First-principles data

DD-r²SCANH run on orthorhombic strontium dioxide (SrO2) [Pnma, no. 62], +1.5% equibiaxial strain in (010), other strain components zero finished: computed bandgap = 6.3 eV
PBEsol run on orthorhombic Y4Al5Zn [Amm2, no. 38], uniaxial strain ∥ [100]: +1%, transverse dimensions constant finished: computed bandgap = 0.0 eV
HSE06 run on monoclinic manganese thiophosphate (MnPS3) [C2/m, no. 12] finished: computed bandgap = 3.0 eV; vs lab value: band gap 3.0 eV
evGW0@r²SCAN run on Au5ScS4 [P-1] finished: computed bandgap = 0.9 eV
evGW@r²SCAN run on gurimite (barium orthovanadate), (0001) biaxial strain, ε = +2% finished: computed bandgap = 7.2 eV; vs lab value: unstrained Ba3V2O8 (rhombohedral, R-3m): optical gap 4.0 eV (fundamental absorption boundary, optical absorption)
GW (G0W0 from PBEsol) run on LiAgAl2Sn2Se8 [Imm2] finished: computed bandgap = 0.6 eV
TASK run on monoclinic MgBePb4S6 [Cm, no. 8] finished: computed bandgap = 2.9 eV
HSE12s run on hexagonal CsLaS2 [P63/mmc, no. 194] finished: computed bandgap = 3.4 eV